Al2Ni (001) surface [Immm], t_film = 8.0 Å / GGA-PBE / WF 4.1 eV
hcp Ag (11-20) surface [P63/mmc], t_film = 8.8 Å / LDA / WF 4.6 eV [experiment: Ag (Fm-3m): work function = 4.74 eV]
CoTi, film, in (110) orientation,, around 8 angstroms thick, outermost titanium swapped out for zirconium / GGA-PBEsol / WF 3.6 eV
CSi (11-20) surface [R3m], t_film = 4.6 Å / GGA-PBEsol / WF 5.1 eV [experiment: CSi (hexagonal, P63mc): work function = 4.4 eV (300 K)]
NTa (10-10) surface [P63/mmc], t_film = 10.2 Å / GGA-PBEsol / WF 4.1 eV [experiment: NTa (phase not stated): work function = 4.3 eV (film, approximate, gate metal)]
hcp La (10-10) surface [P63/mmc], t_film = 12.7 Å / revPBE+D3(BJ) / WF 2.9 eV [experiment: La (α, hexagonal, P63/mmc): work function = 3.5 eV]
GeIrPd (100) surface [P4/nmm], t_film = 3.9 Å / GGA-PBE / WF 5.0 eV
Nb3WTe6S2, sheet / r²SCAN+rVV10 / WF 5.2 eV
Ti3CN2 [Immm], (001) surface, 4.5 Å film / WC / WF 2.9 eV
NiPtSi2 (100) surface [Pmn21], t_film = 14.0 Å / GGA-PBEsol / WF 4.9 eV
STi, film, in (10-10) orientation,, around 8 angstroms thick, outermost sulfur swapped out for tellurium / GGA-PBE / WF 4.0 eV
GaSbSrZr (010) surface [Amm2], t_film = 4.2 Å / GGA-PBE / WF 3.8 eV
NW (10-10) surface [P63mc], t_film = 7.5 Å / r²SCAN / WF 4.4 eV [experiment: NW (phase not stated): work function = 5 eV]
Ni2SbAs [P-6m2], (11-20) surface, 7.5 Å film / r²SCAN / WF 4.9 eV
WTe2 [Pmn21], sheet, 2 layers / GGA-PBE / WF 4.4 eV [experiment: WTe2 (Pmn21): work function = 4.9 eV ((001) face, laser ARPES)]
GaAl2 [I4/mmm], (001) surface, 17.6 Å film / LDA / WF 4.2 eV
PtSiZr (110) surface [F-43m], t_film = 4.3 Å / LDA / WF 3.4 eV
Nb2S5Se5W3 [Cm], ultrathin sheet, layer count 2 / optB88-vdW (remark: doubtful) / WF 5.6 eV
purple plague (Al2Au), (111)-oriented surface, t_film = 3.5 Å / LDA (remark: doubtful: the k-mesh, or the interpolation on it, may be too coarse) / WF 4.3 eV
GeSb2Te4, neutral antimony-site vacancy (V(Sb)) (site 1 of 2) in a sheet, simulation box of 28 atoms / GGA-PBEsol (remark: doubtful) / WF 4.9 eV
O4TiV (010) surface [Cmmm], t_film = 13.0 Å / BLYP / WF 5.0 eV
Ti2Te2P, B substituting for P in a sheet, 25% B / r²SCAN+rVV10 / WF 5.1 eV
Fe3NiB2 [Fmm2], (110) surface, 5.3 Å film / GGA-PBE / WF 4.3 eV
CNNbZr (11-20) surface [P3m1], t_film = 7.8 Å / GGA-PBE / WF 3.0 eV